Simulation summary

According to PET-OMat-S (machine-learned potential), ordered TiSi₀.₅Ge₀.₅ in P6̄m2, no. 187 has an average volume per atom of 17.6 Å³/atom. According to SevenNet-l3i5 (machine-learned potential), YLuSiGeO₇ in P1, no. 1 has an average volume per atom of 13.6 Å³/atom. According to SevenNet-l3i5 (machine-learned potential), FeNiO₂ in P4/mmm, no. 123 has an average volume per atom of 10.0 Å³/atom. At the GGA-PBE level, In₂GaAs₂Sb in Imm2, no. 44 shows an average volume per atom of 29.5 Å³/atom. According to GGA-PBE, Zr₄C₃N in Pm3̄m, no. 221 has an average volume per atom of 12.9 Å³/atom. According to GGA-PBEsol, SnSi₅GeC₅ in Pm, no. 6 has an average volume per atom of 12.6 Å³/atom. At the GGA-PBEsol level, Ba2PtAuAs2 in P-6m2 shows an average volume per atom of 26.2 Å³/atom. At the CHGNet 0.3.0+D3(BJ) (machine-learned potential) level, CdSe2O5 in C2/c shows an average volume per atom of 14.6 Å³/atom. When it is measured, the volume is 14.89 Å³/atom (298 K, diffraction). According to PET-OMAD-S (machine-learned potential), ScInAlN3 in P3m1 has an average volume per atom of 10.7 Å³/atom. According to MACE-MPA-0 (machine-learned potential), ZrV₃ in Fm3̄m, no. 225 has an average volume per atom of 15.6 Å³/atom. At the PBE+D3(BJ) level, orthorhombic SrCuO₂ shows an average volume per atom of 14.6 Å³/atom. According to GGA-PBEsol, Cs₂PdF₆ in Fm3̄m, no. 225 has an average volume per atom of 20.0 Å³/atom. When it is measured, the volume is 20.25 Å³/atom (diffraction). According to GGA-PBEsol, Ba₂ZrPbO₆ in P4/mmm, no. 123 has an average volume per atom of 15.1 Å³/atom. At the rVV10 level, PbO in P4/nmm, no. 129 shows an average volume per atom of 20.8 Å³/atom. In experiments on it, the volume is 19.64 Å³/atom (2 K, diffraction). According to MACE-MPA-0 (machine-learned potential), Ba₂SrNb₃O₉ in P3̄m1, no. 164 has an average volume per atom of 14.1 Å³/atom. According to r²SCAN, In₄AlGaSb₆ in Pm, no. 6 has an average volume per atom of 33.1 Å³/atom. According to GGA-PBEsol, alpha-Sn has an average volume per atom of 34.9 Å³/atom. Measurements on it find a volume of 34.19 Å³/atom (diffraction). At the PET-MAD-S 1.6 (machine-learned potential) level, ordered Mg₀.₂₅Cd₀.₂₅Zn₀.₅S in P3m1, no. 156 shows an average volume per atom of 21.8 Å³/atom. At the GGA-PBEsol level, WGe₂ in I4/mmm, no. 139 shows an average volume per atom of 14.9 Å³/atom. According to GGA-PBEsol, ordered Ge₀.₈Sn₀.₂ in Imm2, no. 44 has an average volume per atom of 25.1 Å³/atom. At the r2SCAN+D3(BJ) level, Mg₂BiSb₃O₁₂ in Cmm2, no. 35 shows an average volume per atom of 11.5 Å³/atom. According to GGA-PBEsol, ordered Sn₀.₅Si₀.₅Ge₂N₄ in Pm, no. 6 has an average volume per atom of 12.6 Å³/atom. At the MACE-MPA-0 (machine-learned potential) level, YCrO3 in Pnma (remark: not the ground state) shows an average volume per atom of 11.5 Å³/atom. According to PET-OMat-S (machine-learned potential), RuNiSi₂ in P4/mmm, no. 123 has an average volume per atom of 12.0 Å³/atom.